Computed values

formula  symmetry  method  result  observed
monoclinic Ba3Sr2Ti5O15  #12  AM05  a 16.726 angstrom; length of lattice vector b 5.580 angstrom; unit-cell edge length c 6.834 angstrom; interaxial angle β 105.80 deg  -
wurtzite-stannite Cu2ZnSiS4  -  DFT-HSE06  a 7.358 angstrom; length of lattice vector b 6.480 angstrom; unit-cell edge length c 6.151 angstrom  a = 7.437, b = 6.4, c = 6.139 Å (296 K, diffraction, on the paper's own axes)
rocksalt YbS  #225  PBE+D3  a 5.491 angstrom  a = 5.695 Å (polycrystal, 300 K, X-ray diffraction)
Heusler Co2FeGe  Fm-3m  DFT-PBEsol  a 5.651 angstrom  a = 5.738 Å